With revPBE, we obtain for hexagonal La2O3 (+3% biaxial strain in the (0001) plane, other dimensions held) a static k value of 71.7. Experimentally, unstrained La2O3 (P-3m1) has a static permittivity of 30 (approximate). With GFN1-xTB (tight binding), we obtain for SnSi2Ge3 (Imm2) (remark: without LO-TO splitting) a highest Γ-point phonon frequency of 351 cm⁻¹. With r²SCAN+rVV10, we obtain for 2H-AlN (remark: without LO-TO splitting) a highest Γ-point phonon frequency of 745 cm⁻¹. Experimentally, AlN (F-43m) has a highest zone-centre phonon of 646 cm⁻¹ (film, infrared spectroscopic ellipsometry). With MACE-MPA-0 (machine-learned potential), we obtain for Zr2Ge2TeO (P4mm) a cell volume per atom of 18.7 A^3/atom. Calculations on YHg (Pm-3m) (-2% biaxial strain in the (001) plane) with PBEsol (remark: doubtful: differences from other cells or methods may come from unequal k-meshes, smearings or other settings) yield a wavenumber of the lowest-lying optical phonon at the Brillouin zone centre (negative if imaginary) of 104.4 cm⁻¹. With SevenNet-l3i5 (machine-learned potential), we obtain for Ag2InAlO4 (P-1) (P-1 order) an isotropic shear modulus μ (Hill approximation) of 39.59 GPa, a Young's modulus E in the Hill approximation of 107.6 GPa, an ω_max(Γ) of the simulation cell of 623.1 cm⁻¹ and a ΔE vs. C2/m order of -11.50 meV atom⁻¹. With RPBE, we obtain for Ca3CTe (Pm-3m) (-1.5% uniaxial strain along [001]) an elastic strain energy of 1.714 meV atom⁻¹ and a tension-positive uniaxial stress of -1.410 GPa. Calculations on Zr4InAlC2 (P-6m2) with SevenNet-0 (machine-learned potential) yield a cell volume per atom of 18.1 A^3/atom. Calculations on RbLiTa2O6 (Amm2) (-1% biaxial strain in the (001) plane) with revPBE yield an effective mass of electrons of 0.54 m₀. With HSE03, we obtain for stannite-type Cu2FeSnSe4 a magnetic moment per atom of 0.00 μB per atom. With HSE06@PBE, we obtain for a sheet of MgGeBr5Cl a computed direct gap Eg,dir of 2.815 eV. With PBE0@PBE, we obtain for ordered Hf0.75Zr0.25O2 (Amm2) (+0.8% biaxial strain in the (100) plane) a computed bandgap of 7.13 eV. Calculations on SbNiTe3 (C2/m) (at 4.5 GPa) with LDA yield a cell volume per atom of 24.4 A^3/atom. With r2SCAN, we obtain for LiMnF3 (R-3) (-0.5% biaxial strain in the (11-20) plane) a maximum site-projected spin moment of 4.595 Bohr magnetons, an elastic strain energy of 0.294 meV atom⁻¹ and an average of the two in-plane principal stresses (tension taken as positive) of -0.560 GPa. Calculations on Zr5CuPb3 (P63/mcm) (at 0.5 GPa) with PBE (remark: without LO-TO splitting) yield a highest Γ-point phonon frequency of 225 cm⁻¹. Calculations on Zr2PbSi3 (C2/m) with PBEsol yield an average DOS within approximately ±0.4 eV of the Fermi level of 0.337 states/eV per atom. With WC, we obtain for HfZr3W2N6 (P-3m1) an average DOS within approximately ±0.4 eV of the Fermi level of 0.391 states/eV per atom. With PBEsol, we obtain for CuTe (P63mc) an average DOS within approximately ±0.4 eV of the Fermi level of 0.673 states/eV per atom. With PET-OMat-S (machine-learned potential), we obtain for GaAl2N3 (Cm) (Cm order with 50% unlike pairs) a ΔE relative to the Cm ordered structure (44% unlike pairs) of -2.213 meV atom⁻¹. Calculations on γ-TiAl (P4/mmm) with PBE yield an a-axis length of 2.825 Å, a cell length c of 4.065 Å, a density of 3.830 g/cc and a mean distance to the closest neighbouring atom of 2.825 Å. Experimentally, TiAl (tetragonal P4/mmm) has a = 2.831, c = 4.067 Å (phase in multiphase Ta-doped Ti-Al alloy, XRD Rietveld refinement). Experimentally, TiAl (γ, P4/mmm) has a density of 3.83 g/cm³. With LDA, we obtain for 2H-MoTe2 (P63/mmc) (+1% biaxial strain in the (0001) plane) an elastic strain energy of 2.516 meV atom⁻¹ and an average of the two in-plane principal stresses (tension taken as positive) of 1.602 GPa. With PBEsol, we obtain for Cs2NaI3 (P-3m1) an effective mass of electrons of 0.32 m₀. Calculations on TaW (Cmmm) with LDA yield an aggregate shear-wave velocity VS of 2.219 km s⁻¹ and a Debye temperature from elastic wave velocities of 293.8 K. With PBE, we obtain for cubic perovskite RbPbBr3 a computed direct gap Eg,dir of 1.695 eV.